First-principles data

formula & symmetry & system & theory & remark & result & observed \\
\hline
Ge2BiSbS5 & Cm & on the lattice of Ge2BiSbSe5 & MGGAC & - & calculated bandgap 0.93 eV & - \\
MoSi2-type Au2Al & - & +2% biaxial strain in the (110) plane & HSE06 & doubtful & strain energy Es 4.477 meV per atom & - \\
tetragonal FeGa2Se4 & P-42m, No. 111 & - & LAK & not the ground state & net magnetic moment μ 0.57 μ_B/atom & - \\
cubic RbTaF6 & Fm-3m, No. 225 & - & vdW-DF-C09 & without LO-TO splitting & maximum zone-center phonon frequency (no LO-TO splitting) 701 1/cm & - \\
tetragonal SnO2 & I4/m, No. 87 & - & r²SCAN & - & calculated Eg^dir 2.825 eV & SnO2 (rutile, P42/mnm): band gap 3.8 eV (powder, UV-vis-NIR diffuse reflectance) \\
tetragonal Ba2HfSe4 & I4/mmm, No. 139 & - & PBEsol & - & K0 54 GPa & - \\
trigonal CsInBiH & P3m1, No. 156 & - & r2SCAN+D3(BJ)-ATM & - & formation energy per atom -0.36 eV/atom & - \\
tetragonal SnSi2CGe2 & I-4m2, No. 119 & - & LDA & - & volume per atom 18.7 Å^3/atom & - \\
trigonal Cu2Al3 & P-3m1, No. 164 & - & r2SCAN-L & - & volume per atom 14.6 Å^3/atom & - \\
tetragonal KCs4CuO2Se & P4/mmm, No. 123 & - & PBEsol & - & formation energy per atom -1.07 eV/atom & - \\
rhombohedral Hf2BSe & R3m, No. 160 & - & AM05 & - & DOS within ~0.2 eV of EF 0.411 states/eV per atom; ⟨vF⟩ 4.361 10⁵ m/s & - \\
rhombohedral NaCa2AgBr6 & R3, No. 146 & - & r²SCAN & - & mean electronic dielectric constant ε∞ 3.180; direction-averaged n(0) 1.783; birefringence n∥ − n⊥ relative to the optic axis -0.004 & - \\